DFT results

According to r2SCAN, O8SiSn2Zn2 in C2/m (using the Cd2Sn2SiO8 cell parameters) has a mean nearest-neighbour distance of 1.902 angstrom and an average of the 6 shortest interatomic distances from the Zn site of 2.404 angstrom.
According to SevenNet-l3i5 (machine-learned potential), MgCdZn4Se6 in P3m1 has an isotropic shear modulus μ (Hill approximation) of 17.57 GPa, a Young's modulus (Voigt–Reuss–Hill average) of 47.22 GPa, an elastic constant C11 of 77.06 GPa, an elastic constant C12 of 37.27 GPa, an elastic constant C13 of 33.72 GPa and an elastic constant C33 of 91.73 GPa.
At the LDA level, Cs2Cu2HfSe4 in C222 (remark: doubtful: it includes the strain energy of another functional's geometry) shows a formation energy of -1.0 eV atom⁻¹.
At the r2SCAN level, BaHfO6P2 in R-3 shows an elastic constant C13 of 49.65 GPa, an elastic constant C33 of 91.65 GPa, an elastic constant C44 of 41.71 GPa, a Voigt-Reuss-Hill Poisson ratio ν_VRH of 0.247, a speed of sound (longitudinal, polycrystalline) of 4.811 km s⁻¹ and an aggregate shear-wave velocity V_S of 2.787 km s⁻¹.
According to MACE-MPA-0 (machine-learned potential), AsCdGe2P3Zn in P1 has a volume of 23 Å^3/atom.
According to LDA, FeSi (iron monosilicide) in P21/c (+1.6% strain applied along the [100] axis) has a calculated band gap of 0.0 eV. Experimentally, unstrained FeSi (phase not stated) has a band gap of 0.05 eV (100 to 170 K, transport gap from intrinsic conductivity, intrinsic conductivity Arrhenius fit).
According to SCAN+rVV10, AsBaHMg in P4/nmm has a volume of 23 Å^3/atom.
At the LDA level, Cu3BiSe4 in C2/m shows a mean density of states in a window of roughly ±0.2 eV centred on E_F of 0.404 states/eV per atom.
At the PBEsol level, CuO4Y2 in I4/mmm (using the Ce2CuO4 cell parameters) shows an elastic constant C33 of 211.8 GPa, an elastic constant C44 of 14.96 GPa and a Voigt-Reuss-Hill Poisson ratio ν_VRH of 0.322.
According to PBEsol, Ag3NbSe2Te2 in Fmm2 (using the K3NbSe2Te2 cell parameters) has a harmonic mean of the directional hole effective masses of 0.706 m_0.
At the MACE-MPA-0 (machine-learned potential) level, Cr2B in I4/mcm shows a volume of 9 Å^3/atom. When Cr2B (I4/mcm) is measured, the volume is 9.67 Å³/atom (diffraction).
At the DD-r2SCANH level, RbTlF2 in Amm2 shows a calculated band gap of 5.9 eV.
According to HSE12s, kesterite-type copper zinc silicon sulfide (using the Cu2ZnGeS4 cell parameters) has a B_0 of 65 GPa.
At the rev-vdW-DF2 level, β-GaSe in P63/mmc (+2% uniaxial strain along [11-20], other dimensions held) shows an E(ε) − E(0) of 2.456 meV per atom and a longitudinal stress in uniaxial tension (+) or compression (−) of 1.683 GPa.
At the r2SCAN level, wurtzite-derived beryllium silicon nitride (+1.5% (001) biaxial strain, out-of-plane dimension fixed) shows a harmonic mean of the directional hole effective masses of 0.734 m_0, an E(ε) − E(0) of 6.779 meV per atom and an average of the two in-plane principal stresses (tension taken as positive) of 8.787 GPa.
At the SCAN+rVV10 level, In2O (indium suboxide) in P-3m1 shows a formation energy of -0.8 eV atom⁻¹.
At the r2SCAN+rVV10 level, NbSe2Te2W in P3m1 (+1% (0001) biaxial strain) shows a volume of 24 Å^3/atom.
At the SCAN level, B2BiO7PbSb in R3 shows a calculated band gap of 2.3 eV.
At the BEEF-vdW level, BaGa2Ir in P63/mmc shows a mean density of states in a window of roughly ±0.2 eV centred on E_F of 0.809 states/eV per atom.
At the rVV10 level, C3H6N8 in P-1 (under 0.5 GPa) shows a volume of 8 Å^3/atom. In experiments on C3H6N8 (P-1) at ambient pressure, the volume is 8.57 Å³/atom (150 K, diffraction).
At the vdW-DF3-opt1 level, C14H10 in P21 shows a calculated band gap of 2.8 eV.
At the PBEsol level, Ag6InMg5 in Immm shows a lowest optical-branch frequency at the BZ center (negative for an imaginary mode) of 37.74 cm⁻¹.
According to WC, HfO8Ta2Ti in P2/m has a mean density of states in a window of roughly ±0.4 eV centred on E_F of 0.422 states/eV per atom, a spin polarization near E_F of 39.40 % and a largest local spin magnetic moment μ_spin of 0.695 μ_B.
According to GFN1-xTB (tight binding), Al4BGaP6 in P3m1 has an elastic constant C44 of 35.84 GPa, a Voigt-Reuss-Hill Poisson ratio ν_VRH of 0.288, a calculated Vickers hardness (empirical relation) of 5.907 GPa, a speed of sound (longitudinal, polycrystalline) of 7.127 km s⁻¹, an aggregate shear-wave velocity V_S of 3.891 km s⁻¹ and a θ_D from elastic constants of 475.6 K.
At the SOGGA11 level, NTa3Zn in Cmcm (remark: doubtful: it includes the strain energy of another functional's geometry) shows a formation energy of -0.5 eV atom⁻¹.
At the WC level, BaBiCaO6Sn in F-43m shows a mean density of states in a window of roughly ±0.2 eV centred on E_F of 0.107 states/eV per atom.
According to SevenNet-l3i5 (machine-learned potential), PbTa3 in I-42m (-3% (110) biaxial strain) has an E(ε) − E(0) of 5.965 meV per atom and an average of the two in-plane principal stresses (tension taken as positive) of -3.097 GPa.
According to rSCAN, FHLa2Te2 in P-6m2 has a volume of 24 Å^3/atom.
According to r2SCAN, Co2GaLa in P63/mmc has a D_calc of 6.967 g/cm3, a mean nearest-neighbour distance of 2.504 angstrom, an a of 4.189 angstrom, a c lattice constant of 10.24 angstrom and an average of the 11 shortest interatomic distances from the Co site of 2.884 angstrom.
At the r2SCAN level, rokühnite (Cl2FeH4O2) (+3% axial strain along [001] at fixed cross-section) (remark: doubtful: the cells may be in different spin or electronic states, so their differences needn't come from the stated change) shows an E(ε) − E(0) of -5.737 meV per atom and a longitudinal stress in uniaxial tension (+) or compression (−) of 1.153 GPa.
At the r2SCAN+rVV10 level, Sc4PtNi2Ga in R-3m shows a formation energy of -0.8 eV atom⁻¹.
According to HSE06@PBE, Al2As3Ga4P3 in Pm has a calculated minimum direct energy gap of 2.031 eV.